[LAK] rhombohedral CuFeO2: calculated band gap = 0.81 eV; vs lab value: band gap = 1.5 eV (delafossite, indirect, approximate)
[PBEsol with ACBN0's U's] alpha-GaF3, using the r²SCAN-relaxed structure: calculated band gap = 9.49 eV; vs lab value: band gap = 9.8 eV
[r2SCAN0] diaspore (AlO(OH)) in Pnma: calculated band gap = 9.06 eV
[evGW0] cubic Cs2SnI6 in Fm-3m, at the r2SCAN+rVV10 geometry: calculated band gap = 1.74 eV
[DFT (LDA)] demicheleite-(Cl) (BiSCl): calculated band gap = 1.58 eV; vs lab value: band gap = 1.89 eV (experimental value quoted from Springer Materials)
[DFT-PBE] rhombohedral CsYTe3O8 in R-3: calculated band gap = 3.43 eV
[hybrid DFT (HSE06)] monoclinic TlGaSe2, at the r2SCAN+rVV10 geometry: calculated band gap = 1.83 eV; vs lab value: band gap = 1.95 eV (monoclinic, indirect)
[TASK] thio-LISICON Li4GeS4, using the r²SCAN-relaxed structure: calculated band gap = 3.73 eV; vs lab value: band gap = 4.13 eV (orthorhombic)
[hybrid DFT (HSE06)] Bi2MnTe4 in R-3m: calculated band gap = 1.37 eV; vs lab value: band gap = 0.17 eV (single crystal, 30 K, infrared interband onset)
[PBE0] rhombohedral Bi2Te3 in R-3m: calculated band gap = 1.68 eV; vs lab value: band gap = 0.21 eV
[G0W0 from r2SCAN] alpha-Cr2O3, based on the r²SCAN + U crystal structure: calculated band gap = 3.45 eV; vs lab value: band gap = 3.5 eV (eskolaite)
[r2SCANh] zincblende GaAs, using the r²SCAN-relaxed structure: calculated band gap = 1.44 eV; vs lab value: band gap = 1.43 eV (bulk)
[vdW-DF2] LiOH in P4/nmm: calculated band gap = 3.98 eV
[DFT (r2SCAN)] orthorhombic TlTaS3 in Pnma: calculated band gap = 0.72 eV; vs lab value: optical gap = 0.78 eV (at an unstated temperature)
[LAK] NdGaO3 in Pnma (remark: 4f levels left out): calculated band gap = 4.53 eV; vs lab value: band gap = 3.8 eV (single crystal)
[PBE0] monoclinic K2Sn2S5 in C2/c, at the r2SCAN+rVV10 geometry: calculated band gap = 3.07 eV; vs lab value: band gap = 2.36 eV (monoclinic)
[BEEF-vdW] rhombohedral Th3N4 in R-3m: calculated band gap = 1.56 eV; vs lab value: band gap = 1.7 eV
[AM05] rhombohedral NaInO2 in R-3m: calculated band gap = 2.08 eV; vs lab value: band gap = 3.9 eV (powder)
[PBE0] monoclinic CsBa2SnS4Cl in P2_1/c, at the r2SCAN+rVV10 geometry: calculated band gap = 4.48 eV; vs lab value: CsBa2SnS4Cl (α, monoclinic): band gap = 2.6 eV
[an optimally tuned hybrid with spin-orbit coupling] cotunnite-type SnCl2, at the r2SCAN+rVV10 geometry: calculated band gap = 4.60 eV; vs lab value: band gap = 3.9 eV
[DFT-PBEsol] cubic CsSnCl3 in Pm-3m: calculated band gap = 0.55 eV; vs lab value: band gap = 2.83 eV (cubic perovskite, powder, 300 K, UV-visible diffuse reflectance)
[BEEF-vdW] rocksalt KBr: calculated band gap = 4.40 eV; vs lab value: band gap = 7.3 eV (300 K)
[G0W0 from HSE06] monoclinic Cs3Nb2AsSe11 in Cc, at the r2SCAN+rVV10 geometry: calculated band gap = 2.59 eV
[B3LYP] hexagonal Na3Sb in P63/mmc, on the r2SCAN+rVV10 structure: calculated band gap = 1.49 eV; vs lab value: band gap = 1.1 eV (hexagonal, Na3As type, n-type)
[B3LYP] RbTbSe2 in R-3m (remark: 4f levels left out): calculated band gap = 3.25 eV
[r2SCAN0] KTP-type RbTiO(AsO4): calculated band gap = 6.07 eV
[hybrid DFT (HSE06)] B1 NaBr, at the r2SCAN+rVV10 geometry: calculated band gap = 5.50 eV; vs lab value: band gap = 7.1 eV
[DFT (LDA)] CsLiSO4 in Pnma: calculated band gap = 5.48 eV
[evGW0] Li2ZnGe in F-43m, on the r2SCAN structure: calculated band gap = 0.44 eV
[PBE+D3] triclinic CuSO4·5H2O in P-1: calculated band gap = 0.97 eV
[vdW-DF-cx] orthorhombic KY(TeO3)2 in Pnma: calculated band gap = 2.85 eV
[PBE+D3] β-FeSO4 (remark: D3 may have made this false): calculated band gap = 0.30 eV